Crystal, Symmetry, Case, Method, Remark, Result, expt.
Cr2La2CSi2, "I4/mmm, no. 139", pressurized to 2 GPa, r²SCAN+rVV10, -, N(E) within ~0.2 eV of EF 0.724 states/eV per atom, -
In5FeZr6, "Immm, no. 71", -, r2SCAN, -, N(E) within ~0.4 eV of EF 0.769 states/eV per atom; spin polarization P close to the Fermi level -1.69 %; largest atomic spin magnetic moment 2.820 μ_B, -
TiSn2O4, "P42/mbc, no. 135", "under biaxial strain of +4.5% in the (001) plane, other dimensions fixed", PBE0, -, calculated minimum vertical band gap 3.027 eV, "unstrained TiSn2O4 (P42/mbc): band gap 1.5 eV (powder, surface photovoltage spectroscopy)"
Ga2PdCaGe, "I4mm, no. 107", -, PBEsol, -, atomic volume 19 Å³ per atom, -
LaNi2SiN, Cmcm, -, PBEsol, -, N(E) within ~0.2 eV of EF 0.552 states/eV per atom, -
Cr2Nb3, "P4/mmm, no. 123", -, PBEsol, -, N(E) within ~0.2 eV of EF 0.962 states/eV per atom, -
YLaO2Te, "I4mm, no. 107", -, PBEsol, -, total (electronic + ionic) dielectric constant 22, -
Ga6Ca2SiGe, "Amm2, no. 38", -, PET-OMat-S (machine-learned potential), -, atomic volume 21 Å³ per atom, -
ordered Ta0.5Nb0.5As, "P3m1, no. 156", -, PBEsol, -, ΔEf 0.1 eV atom⁻¹, -
Sn3In2Ag3, "R-3m, no. 166", -, WC, -, N(E) within ~0.2 eV of EF 0.334 states/eV per atom, -
CO2, "R-3c, no. 167", -, r²SCAN+D3(BJ), doubtful, a-axis lattice constant 9.784 Å; c 12.09 Å, -
HfPd2Cu, P4/mmm, -, PBEsol, -, calculated band gap 0.0 eV, -